At the GGA-PBEsol level, L12 TiPt3 (Pm-3m, #221) (+0.5% biaxial strain in the (110) plane) shows a volume per atom of 14.9 A^3/atom. Experiment gives unstrained TiPt3 (Pm-3m) a volume of 14.80 Å³/atom (diffraction). According to DFT-LDA, Mg2AsI (R3m) (+1.5% biaxial strain in the (0001) plane) has a volume per atom of 31.1 A^3/atom. According to PET-OMat-S (machine-learned potential), BaCaLuAsO6 (P4_2/mmc, #131) has a volume per atom of 13.1 A^3/atom. At the PET-OMat-S (machine-learned potential) level, cubic BaSnO3 (Pm-3m) shows a volume per atom of 14.7 A^3/atom. In the lab, it shows a volume of 13.87 Å³/atom (diffraction). At the PW91 level, InGaAs2 (P3m1, #156) shows a volume per atom of 26.6 A^3/atom. According to GGA-PBE, HfTiO4 (P4/nbm, #125) (started as P4/nbm) has a volume per atom of 10.5 A^3/atom. At the WC level, face-centered tetragonal In shows a volume per atom of 25.5 A^3/atom. In the lab, In (I4/mmm) shows a volume of 26.02 Å³/atom (diffraction). At the MACE-MPA-0 (machine-learned potential) level, SnGe2SiO8 (Pm, #6) (-3% uniaxial strain along [010]) shows a volume per atom of 9.9 A^3/atom. According to MACE-MPA-0 (machine-learned potential), CoFe2Ni (P4/mmm, #123) has a volume per atom of 11.5 A^3/atom. According to DFT-LDA, La2GaAlO6 (C2/m, #12) has a volume per atom of 11.0 A^3/atom. At the PET-OMat-S (machine-learned potential) level, VP2O7 (P2_1/c, #14) (-0.8% biaxial strain in the (001) plane) shows a volume per atom of 13.3 A^3/atom. Experimentally, unstrained VP2O7 (P21) has a volume of 12.38 Å³/atom (diffraction). At the GGA-PBE level, MgO shows a volume per atom of 9.8 A^3/atom. In experiments on it, the volume is 9.34 Å³/atom (300 K, diffraction).